{"formula": "Ni₂PtFe₂Mn", "sg": "P4mm", "xc": "GGA-PBEsol", "remark": "doubtful", "near-Fermi-level density of states (DOS, window half-width ≈ 0.4 eV) [states/eV per atom]": 0.954, "maximum atom-resolved spin moment [μ_B]": 3.170}
{"formula": "Zn₇S₂Se₂Te₃", "sg": "C2/m", "xc": "r²SCAN", "near-Fermi-level density of states (DOS, window half-width ≈ 0.4 eV) [states/eV per atom]": 0.180}
{"formula": "CaAuGa", "sg": "Pnma", "case": "+5.4% shear strain between [001] and [100]", "xc": "r²SCAN", "near-Fermi-level density of states (DOS, window half-width ≈ 0.4 eV) [states/eV per atom]": 0.451, "strain energy Es [meV per atom]": 4.497, "stress in shear [GPa]": 1.223}
{"formula": "α-titanium aluminum carbide 312", "case": "-3% (112̄0) biaxial strain", "xc": "TM", "near-Fermi-level density of states (DOS, window half-width ≈ 0.4 eV) [states/eV per atom]": 0.304, "strain energy Es [meV per atom]": 30.00, "average in-plane stress (tensile positive) [GPa]": -12.95}
{"formula": "U₃As₄", "sg": "I4̄3d", "experiment": "ordered moment 1.85 μB (single crystal, for U, 4 K, magnetisation along the [111] easy axis)", "xc": "HSE06", "near-Fermi-level density of states (DOS, window half-width ≈ 0.4 eV) [states/eV per atom]": 0.375, "spin polarization around the Fermi energy [%]": 83.02, "maximum atom-resolved spin moment [μ_B]": 2.009}
{"formula": "Zr4Ir4Si3Ge", "sg": "Pm", "xc": "HISS", "remark": "doubtful: the cells may be in different spin or electronic states, so their differences needn't come from the stated change", "near-Fermi-level density of states (DOS, window half-width ≈ 0.4 eV) [states/eV per atom]": 0.371}
{"formula": "Ag₆Co₂Ti₃Zr₅", "sg": "I4mm", "case": "at 5 gigapascals", "xc": "GGA-PBEsol", "near-Fermi-level density of states (DOS, window half-width ≈ 0.4 eV) [states/eV per atom]": 1.049, "spin polarization around the Fermi energy [%]": 2.41, "maximum atom-resolved spin moment [μ_B]": 0.462}
{"formula": "Hf4ZrTi3O4", "sg": "Cm", "case": "+1.6% biaxial strain in the (010) plane", "xc": "TM", "near-Fermi-level density of states (DOS, window half-width ≈ 0.4 eV) [states/eV per atom]": 0.355}
{"formula": "Fe₂RhOsLa₄Si₈", "sg": "Cm", "case": "+1% (001) biaxial strain", "xc": "optPBE-vdW", "near-Fermi-level density of states (DOS, window half-width ≈ 0.4 eV) [states/eV per atom]": 0.551, "strain energy Es [meV per atom]": 2.511, "average in-plane stress (tensile positive) [GPa]": 2.157}
{"formula": "AgCo₃Ti₈", "sg": "P4/mmm", "xc": "GGA-PBEsol", "near-Fermi-level density of states (DOS, window half-width ≈ 0.4 eV) [states/eV per atom]": 0.882, "spin polarization around the Fermi energy [%]": 0.57, "maximum atom-resolved spin moment [μ_B]": 0.361}
{"formula": "Sc6IrCo5", "sg": "Cmmm", "case": "+4.5% uniaxial strain along [001]", "xc": "HSE06", "near-Fermi-level density of states (DOS, window half-width ≈ 0.4 eV) [states/eV per atom]": 0.334, "spin polarization around the Fermi energy [%]": -6.01}
{"formula": "NbVO₄", "sg": "Cmm2", "case": "parallel spins", "xc": "LDA+U", "remark": "doubtful: the cell isn't fully relaxed", "near-Fermi-level density of states (DOS, window half-width ≈ 0.4 eV) [states/eV per atom]": 0.342, "spin polarization around the Fermi energy [%]": 79.34, "maximum atom-resolved spin moment [μ_B]": 1.723}
{"formula": "MoSiC₂", "sg": "R3m", "xc": "r²SCAN", "near-Fermi-level density of states (DOS, window half-width ≈ 0.4 eV) [states/eV per atom]": 0.408}
{"formula": "VZr₃Si₄C₈", "sg": "P1", "xc": "r²SCAN", "near-Fermi-level density of states (DOS, window half-width ≈ 0.4 eV) [states/eV per atom]": 0.209}
{"formula": "NpSi2", "sg": "C2/c", "xc": "rVV10+SOC", "near-Fermi-level density of states (DOS, window half-width ≈ 0.4 eV) [states/eV per atom]": 1.462, "maximum atom-resolved spin moment [μ_B]": 3.062, "highest atom-resolved orbital moment mL in absolute value [μ_B]": 2.424}
{"formula": "PdPtAu7", "sg": "P-31m", "xc": "MS1", "near-Fermi-level density of states (DOS, window half-width ≈ 0.4 eV) [states/eV per atom]": 0.417}
{"formula": "GaMg₂", "sg": "P6̄2c", "case": "at 8 gigapascals", "xc": "GGA-PBEsol", "near-Fermi-level density of states (DOS, window half-width ≈ 0.4 eV) [states/eV per atom]": 0.318}
{"formula": "Sn₂Hg₂AsSb₃", "sg": "Cm", "xc": "HSE06", "near-Fermi-level density of states (DOS, window half-width ≈ 0.4 eV) [states/eV per atom]": 0.092}
{"formula": "MnAl", "sg": "P4/mmm", "case": "+1.2% (001) biaxial strain", "experiment": "unstrained MnAl (τ, P4/mmm): ordered moment 1.94 μB (for Mn)", "xc": "WC", "remark": "not the ground state", "near-Fermi-level density of states (DOS, window half-width ≈ 0.4 eV) [states/eV per atom]": 1.445, "maximum atom-resolved spin moment [μ_B]": 1.646}
{"formula": "FeCo10Ni", "sg": "Pmm2", "case": "at 10 GPa", "xc": "HSE06", "near-Fermi-level density of states (DOS, window half-width ≈ 0.4 eV) [states/eV per atom]": 0.349, "spin polarization around the Fermi energy [%]": -41.24, "maximum atom-resolved spin moment [μ_B]": 3.184}
{"formula": "Co₄Nb₃TaP₄", "sg": "Pm", "case": "[100], [001] shear strain component = +2.25%", "xc": "GGA-PBEsol", "near-Fermi-level density of states (DOS, window half-width ≈ 0.4 eV) [states/eV per atom]": 0.699, "strain energy Es [meV per atom]": 2.667, "stress in shear [GPa]": 3.090}
{"formula": "Sn₂Pd₅Ag₅", "sg": "Pmmm", "case": "Pmmm chemical order, 67% hetero-pairs", "xc": "WC", "near-Fermi-level density of states (DOS, window half-width ≈ 0.4 eV) [states/eV per atom]": 0.326}
{"formula": "Sc4CSeS2", "sg": "Cccm", "xc": "vdW-DF-C09", "near-Fermi-level density of states (DOS, window half-width ≈ 0.4 eV) [states/eV per atom]": 0.371}
{"formula": "CuSn2O3", "sg": "P4mm", "xc": "r²SCAN+D3(BJ)", "near-Fermi-level density of states (DOS, window half-width ≈ 0.4 eV) [states/eV per atom]": 0.240}
{"formula": "Hf2Ga3Si", "sg": "Fddd", "xc": "r²SCAN", "near-Fermi-level density of states (DOS, window half-width ≈ 0.4 eV) [states/eV per atom]": 0.594}
{"formula": "Zr2MnCu", "sg": "P4/mmm", "case": "P4/mmm order with 33% unlike pairs", "xc": "WC", "near-Fermi-level density of states (DOS, window half-width ≈ 0.4 eV) [states/eV per atom]": 0.922}
{"formula": "Pt₂Nb₂Se₅Te₃", "sg": "P3m1", "case": "in the Ti₂Pt₂Se₅Te₃ lattice", "xc": "r²SCAN+D3(BJ)", "remark": "doubtful: the average over energy may be far from the value at the Fermi level itself, and can even change the other way", "near-Fermi-level density of states (DOS, window half-width ≈ 0.4 eV) [states/eV per atom]": 0.505}
{"formula": "Co₉TaHf₂", "sg": "R3̄m", "case": "biaxially strained by +2.25% in the (0001) plane, cell otherwise fixed", "xc": "GGA-PBEsol", "near-Fermi-level density of states (DOS, window half-width ≈ 0.4 eV) [states/eV per atom]": 1.514, "strain energy Es [meV per atom]": 21.01, "average in-plane stress (tensile positive) [GPa]": 11.74}
{"formula": "Si₉C₇", "sg": "R3m", "case": "at 0.5 gigapascals", "xc": "GFN1-xTB (tight binding)", "near-Fermi-level density of states (DOS, window half-width ≈ 0.4 eV) [states/eV per atom]": 0.195}
{"formula": "Cr₃S₄", "sg": "R3̄", "xc": "rSCAN", "near-Fermi-level density of states (DOS, window half-width ≈ 0.4 eV) [states/eV per atom]": 0.646}
{"formula": "PbSnSi₄CGe₅", "sg": "R3", "xc": "mTASK", "near-Fermi-level density of states (DOS, window half-width ≈ 0.4 eV) [states/eV per atom]": 0.092}
{"formula": "Al₆CrHf", "sg": "P4/mmm", "case": "parallel spins", "xc": "SOGGA", "near-Fermi-level density of states (DOS, window half-width ≈ 0.4 eV) [states/eV per atom]": 0.429, "spin polarization around the Fermi energy [%]": 6.09, "maximum atom-resolved spin moment [μ_B]": 1.876}